{"formula": "dihafnium silicide", "sg": "I4/mcm", "xc": "PET-OMAD-S (machine-learned potential)", "shear modulus (VRH average) [GPa]": 77.38, "Young's modulus (Voigt–Reuss–Hill average) [GPa]": 192.5, "c11 [GPa]": 218.4, "c12 [GPa]": 82.21, "c13 [GPa]": 80.74, "c33 [GPa]": 203.2}
{"formula": "TiTaNb₂", "sg": "P4mm", "xc": "MACE-MPA-0 (machine-learned potential)", "shear modulus (VRH average) [GPa]": 12.20, "Young's modulus (Voigt–Reuss–Hill average) [GPa]": 35.52, "c11 [GPa]": 173.4, "c12 [GPa]": 113.2, "c13 [GPa]": 123.6, "c33 [GPa]": 148.0}
{"formula": "SrGaSnH", "sg": "P3m1", "xc": "PET-OMAD-S (machine-learned potential)", "shear modulus (VRH average) [GPa]": 27.67, "Young's modulus (Voigt–Reuss–Hill average) [GPa]": 68.06, "c11 [GPa]": 99.89, "c12 [GPa]": 28.72, "c13 [GPa]": 24.90, "c33 [GPa]": 47.05}
{"formula": "NiAs-type scandium monotelluride", "xc": "PET-OMAD-S (machine-learned potential)", "shear modulus (VRH average) [GPa]": 26.04, "Young's modulus (Voigt–Reuss–Hill average) [GPa]": 68.72, "c11 [GPa]": 87.23, "c12 [GPa]": 36.02, "c13 [GPa]": 67.31, "c33 [GPa]": 89.40}
{"formula": "BeMoO4", "sg": "F-43m", "xc": "PET-OMat-S (machine-learned potential)", "shear modulus (VRH average) [GPa]": 28.64, "Young's modulus (Voigt–Reuss–Hill average) [GPa]": 76.57, "Voigt-Reuss-Hill Poisson ratio ν_VRH": 0.337, "polycrystalline longitudinal sound velocity [km/s]": 7.054, "speed of sound (shear waves, polycrystal) [km/s]": 3.500, "θ_D from the mean sound velocity [K]": 430.9}
{"formula": "Ti₂RuAl", "sg": "P3m1", "xc": "PET-MAD-S 1.6 (machine-learned potential)", "shear modulus (VRH average) [GPa]": 52.23, "Young's modulus (Voigt–Reuss–Hill average) [GPa]": 137.5, "c11 [GPa]": 196.2, "c12 [GPa]": 91.39, "c13 [GPa]": 73.32, "c33 [GPa]": 258.7}
{"formula": "MgAgBi", "sg": "F4̄3m", "xc": "PET-OMAD-S (machine-learned potential)", "shear modulus (VRH average) [GPa]": 14.47, "Young's modulus (Voigt–Reuss–Hill average) [GPa]": 39.79, "c11 [GPa]": 63.25, "c12 [GPa]": 47.81, "c44 [GPa]": 22.02, "maximum phonon frequency at Γ (simulation cell) [1/cm]": 170.2}
{"formula": "ordered Cs₀.₇₅Na₀.₂₅Cl", "sg": "Pm3̄m", "xc": "DFT-LDA", "shear modulus (VRH average) [GPa]": 8.03, "Young's modulus (Voigt–Reuss–Hill average) [GPa]": 21.28, "maximum phonon frequency at Γ (simulation cell) [1/cm]": 148.2, "Voigt-Reuss-Hill Poisson ratio ν_VRH": 0.325, "polycrystalline longitudinal sound velocity [km/s]": 3.062, "speed of sound (shear waves, polycrystal) [km/s]": 1.559}
{"formula": "cubic gallium antimonide", "case": "-2% uniaxial deformation along [001]", "measured": "unstrained GaSb (F-43m): shear modulus = 34.2 GPa (isotropic average of measured elastic constants), longitudinal speed of sound = 4.26 km/s (298 K), transverse speed of sound = 2.52 km/s; unstrained GaSb (sphalerite, F-43m): Young's modulus = 76 GPa; unstrained GaSb (zincblende, F-43m): Poisson's ratio = 0.31", "xc": "GGA-PBEsol", "shear modulus (VRH average) [GPa]": 31.10, "Young's modulus (Voigt–Reuss–Hill average) [GPa]": 78.27, "ΔE vs. the undeformed cell [meV/atom]": 2.097, "Voigt-Reuss-Hill Poisson ratio ν_VRH": 0.258, "polycrystalline longitudinal sound velocity [km/s]": 4.118, "speed of sound (shear waves, polycrystal) [km/s]": 2.351}
{"formula": "AlB₂N₃", "sg": "I4̄m2", "xc": "GGA-PBE", "shear modulus (VRH average) [GPa]": 223.5, "Young's modulus (Voigt–Reuss–Hill average) [GPa]": 531.3, "c11 [GPa]": 645.7, "c12 [GPa]": 33.64, "c13 [GPa]": 153.9}
{"formula": "elpasolite cesium sodium yttrium fluoride", "sg": "Fm3̄m", "xc": "GGA-PBEsol", "shear modulus (VRH average) [GPa]": 19.88, "Young's modulus (Voigt–Reuss–Hill average) [GPa]": 50.51, "c11 [GPa]": 63.33, "c12 [GPa]": 23.29, "c44 [GPa]": 19.79}
{"formula": "GaBP₂", "sg": "P3m1", "xc": "PET-OMAD-S (machine-learned potential)", "shear modulus (VRH average) [GPa]": 66.99, "Young's modulus (Voigt–Reuss–Hill average) [GPa]": 166.2, "c11 [GPa]": 182.8, "c12 [GPa]": 69.43, "c13 [GPa]": 41.86, "c33 [GPa]": 298.5}
{"formula": "B1 cadmium oxide", "xc": "GGA-PBEsol", "shear modulus (VRH average) [GPa]": 49.10, "Young's modulus (Voigt–Reuss–Hill average) [GPa]": 132.5, "c11 [GPa]": 217.4, "c12 [GPa]": 110.5, "c44 [GPa]": 46.40, "Voigt-Reuss-Hill Poisson ratio ν_VRH": 0.349}
{"formula": "LaIn₃", "sg": "Pm3̄m", "xc": "PET-OMAD-S (machine-learned potential)", "shear modulus (VRH average) [GPa]": 27.34, "Young's modulus (Voigt–Reuss–Hill average) [GPa]": 70.91, "c11 [GPa]": 89.32, "c12 [GPa]": 42.53, "c44 [GPa]": 30.35, "Voigt-Reuss-Hill Poisson ratio ν_VRH": 0.297}
{"formula": "ordered CdS₀.₅Se₀.₅", "sg": "P3m1", "xc": "GGA-PBEsol", "shear modulus (VRH average) [GPa]": 15.92, "Young's modulus (Voigt–Reuss–Hill average) [GPa]": 43.65, "c11 [GPa]": 79.01, "c12 [GPa]": 48.16, "c13 [GPa]": 41.31}
{"formula": "Sr2ZnN2", "sg": "I4/mmm", "xc": "GGA-PBEsol", "shear modulus (VRH average) [GPa]": 37.64, "Young's modulus (Voigt–Reuss–Hill average) [GPa]": 96.32, "c11 [GPa]": 127.5, "c12 [GPa]": 35.19, "c13 [GPa]": 38.97, "c33 [GPa]": 183.7}
{"formula": "zinc-blende InP", "sg": "F-43m", "measured": "shear modulus = 34 GPa, Young's modulus = 95 GPa (polycrystal), C11 = 100 GPa, C12 = 57.6 GPa (single crystal, 298 K), C44 = 44.2 GPa (zinc-blende, single crystal, 298 K, average of three measurements, ultrasound velocity)", "xc": "GGA-PBEsol", "shear modulus (VRH average) [GPa]": 32.27, "Young's modulus (Voigt–Reuss–Hill average) [GPa]": 83.40, "c11 [GPa]": 94.68, "c12 [GPa]": 53.01, "c44 [GPa]": 43.28}
{"formula": "γ''-NbNi₃", "sg": "I4/mmm", "xc": "PET-OMAD-S (machine-learned potential)", "shear modulus (VRH average) [GPa]": 98.61, "Young's modulus (Voigt–Reuss–Hill average) [GPa]": 256.0, "c11 [GPa]": 305.6, "c12 [GPa]": 176.5, "c13 [GPa]": 155.6, "c33 [GPa]": 315.8}
{"formula": "ScIn3N4", "sg": "Pm-3m", "xc": "GGA-PBEsol", "shear modulus (VRH average) [GPa]": 108.7, "Young's modulus (Voigt–Reuss–Hill average) [GPa]": 272.7, "maximum phonon frequency at Γ (simulation cell) [1/cm]": 489.8, "E_mix (ref. ScN and InN, both Fm3̄m) [meV/atom]": 57.95, "Voigt-Reuss-Hill Poisson ratio ν_VRH": 0.255, "polycrystalline longitudinal sound velocity [km/s]": 6.621}
{"formula": "HfCo₂Si₂", "sg": "I4/mmm", "xc": "PET-OMAD-S (machine-learned potential)", "shear modulus (VRH average) [GPa]": 103.2, "Young's modulus (Voigt–Reuss–Hill average) [GPa]": 262.0, "maximum phonon frequency at Γ (simulation cell) [1/cm]": 527.6, "Voigt-Reuss-Hill Poisson ratio ν_VRH": 0.269, "polycrystalline longitudinal sound velocity [km/s]": 6.015, "speed of sound (shear waves, polycrystal) [km/s]": 3.383}
{"formula": "In3PSb2", "sg": "Imm2", "xc": "DFT-LDA", "shear modulus (VRH average) [GPa]": 25.63, "Young's modulus (Voigt–Reuss–Hill average) [GPa]": 66.32, "Voigt-Reuss-Hill Poisson ratio ν_VRH": 0.294, "Vickers hardness (empirical model) [GPa]": 3.870, "polycrystalline longitudinal sound velocity [km/s]": 3.928, "speed of sound (shear waves, polycrystal) [km/s]": 2.123}
{"formula": "ordered CdS₀.₅Te₀.₅", "sg": "P4̄m2", "case": "+0.75% isotropic strain within the (001) plane", "xc": "GGA-PBEsol", "shear modulus (VRH average) [GPa]": 14.95, "Young's modulus (Voigt–Reuss–Hill average) [GPa]": 40.71, "c11 [GPa]": 76.20, "c12 [GPa]": 30.30, "c13 [GPa]": 42.64}
{"formula": "BeCdZnTe₃", "sg": "P3m1", "xc": "PET-OMAD-S (machine-learned potential)", "shear modulus (VRH average) [GPa]": 20.34, "Young's modulus (Voigt–Reuss–Hill average) [GPa]": 53.33, "c11 [GPa]": 74.52, "c12 [GPa]": 29.95, "c13 [GPa]": 30.08, "c33 [GPa]": 96.25}
{"formula": "ordered Ga₀.₅Sc₀.₅N", "sg": "R3m", "xc": "GGA-PBEsol", "shear modulus (VRH average) [GPa]": 53.40, "Young's modulus (Voigt–Reuss–Hill average) [GPa]": 144.1, "c11 [GPa]": 264.3, "c12 [GPa]": 110.6, "c13 [GPa]": 97.45}